Within rVV10, C4H2N2Te4 (space group P2_1/c) (at 4.5 GPa) is found to have a density of states within about 0.4 eV of the Fermi level of 0.315 states/eV per atom. Cd1 F2 H4 O2 (space group C2/m) was studied in rev-vdW-DF2, where its volume equals 10.0 Å³/atom. Within DFT (r2SCAN), Hf2 Ni2 Si6 W1 Zr1 (space group Cm) is found to have a volume of 15.3 Å³/atom. Within DFT (r2SCAN), ordered Mg0.2Hg0.4Zn0.4Se (space group C222_1) is found to have a mean electron effective mass of 0.09 m_e. Within MS-PBEl, chalcopyrite CuBSe2 (space group I-42d) (at 6 GPa) is found to have a computed smallest direct gap of 1.512 eV. Within DFT (PBEsol), Ge1 Mn3 (space group Pm-3m) (+3% uniaxial strain along [001], other dimensions held) is found to have a density of states within about 0.2 eV of the Fermi level of 1.179 states/eV per atom, a mean Fermi velocity of 1.839 10⁵ m/s, a spin polarisation near the Fermi level of 52.63 %, a largest spin moment on one atom of 1.751 μB, a magnetocrystalline anisotropy (positive for an easy axis) of -0.054 meV/atom and a magnetocrystalline anisotropy per volume (positive for an easy axis) of -0.724 MJ/m³. Experiment gives unstrained Ge1 Mn3 (D0_22, I4/mmm) a magnetic anisotropy constant of 0.91 MJ/m³ (298 K). Experiment gives unstrained Ge1 Mn3 (hexagonal, P63/mmc) an ordered moment of 2 μB (for Mn, neutron diffraction). Within HSE06+D3, ordered Bi2Se0.5S0.5Te2 (space group C2/m) (C2/m order with 67% unlike pairs) is found to have an energy relative to the Pm order of -0.036 meV/atom. cubic AgTaO3 was studied in DFT (LDA), where its mean electron effective mass equals 0.33 m_e. Ag1 Au1 In2 Zn2 (space group P3m1) was studied in DFT (r2SCAN), where its density of states within about 0.2 eV of the Fermi level equals 0.322 states/eV per atom. Ru3RhCo6 (space group P3m1) (+3% uniaxial strain along [1-100]) was studied in DFT (PBEsol) (remark: doubtful), where its density of states within about 0.2 eV of the Fermi level equals 1.087 states/eV per atom and its energy relative to the unstrained cell equals 18.90 meV/atom. Within RS-DDH, calcite-type GaBO3 (space group R-3c) is found to have a computed band gap of 7.17 eV. Within r2SCAN+rVV10, Bi1 O3 Sc1 (space group R3c) (remark: doubtful) is found to have a hole mass (harmonic mean over directions) of 1.911 m_e. Cs2CdPb (space group Cmcm) was studied in PBEsol+D3 (remark: doubtful: it includes the strain energy of another functional's geometry), where its formation energy equals -0.17 eV/atom. Within DFT (PBEsol), Mn1 Pt7 (space group I4/mmm) (+1% uniaxial strain along [110]) is found to have a computed band gap of 0.00 eV. InGaPAs (space group Cm) (+2% uniaxial strain along [001]) was studied in HSE06@PBE, where its computed smallest direct gap equals 0.636 eV. 6H-SiC (+1.8% shear strain between [11-20] and [1-100]) was studied in DFT (PBEsol), where its mean electron effective mass equals 0.46 m_e. Measurements on unstrained SiC (6H, P63mc) find an electron mass of 0.61 m_e. A two-dimensional (2D) nanosheet of ordered Sb2S0.5Se0.5Te2 (-1% uniaxial strain along a shortest lattice vector) was studied in DFT (r2SCAN), where its lattice constant a equals 4.132 Å, its lattice constant b equals 7.347 Å, its mean distance to the nearest neighbour equals 2.838 Å, its height between the outermost atoms equals 7.425 Å, its shortest distance from Te to its first shell of neighbours equals 2.882 Å and its longest distance from Te to its first shell of neighbours equals 3.325 Å. Cd1 Te1 was studied in DFT (LDA), where its volume equals 32.9 Å³/atom. Measurements on it find a volume of 34.01 Å³/atom (diffraction). ordered Sn0.5Ge0.5S (space group P4/mmm) was studied in DFT (LDA), where its bulk modulus equals 69 GPa. C20H17N3O3 (space group P1) (at 4 GPa) was studied in PBEsol+D3(BJ), where its computed band gap equals 2.82 eV. ordered AlSe0.5S0.5 (space group Cm) was studied in r2SCAN+D3(BJ), where its mean distance from the Al site to its 4 nearest neighbours equals 2.432 Å. Mo4 Nb3 Ru1 (space group P4/mmm) was studied in hybrid DFT (HSE06), where its bulk modulus equals 251 GPa. Within DFT (PBEsol), As1 C2 Sn1 Ta4 (space group P-6m2) is found to have a bulk modulus of 205 GPa. Within vdW-DF2, PtSn4-type IrSn4 (+1% uniaxial strain along [001]) (remark: doubtful) is found to have a density of states within about 0.2 eV of the Fermi level of 0.403 states/eV per atom. Within WC, β-Nb2C (+3.38% shear strain between [11-20] and [1-100]) is found to have a density of states within about 0.2 eV of the Fermi level of 0.449 states/eV per atom. Within HSEsol, Y2Zr2O7 pyrochlore (+2.4% uniaxial strain along [001]) is found to have a computed band gap of 4.34 eV. Within WC, Cu1 Np1 O1 Sb1 (space group P4/nmm) is found to have a net magnetic moment of 0.82 μB/atom. Within MS2, Li2 O6 S1 Si1 (space group R3) is found to have a formation energy of -1.82 eV/atom. P1 Se1 U1 (space group P4/nmm) was studied in DFT (r2SCAN), where its volume equals 21.8 Å³/atom. Measurements on it find a volume of 21.30 Å³/atom (diffraction). Within DFT (PBEsol), PtNi3O6 (space group R3) (remark: not the ground state) is found to have a computed band gap of 0.00 eV. HgAsSb (space group P3m1) was studied in DFT (PBEsol), where its lowest optical phonon at the zone centre (negative if imaginary) equals 73.24 cm⁻¹. Ge2 Ni6 Si1 (space group P-62m) was studied in DFT (PBEsol), where its bulk modulus equals 190 GPa.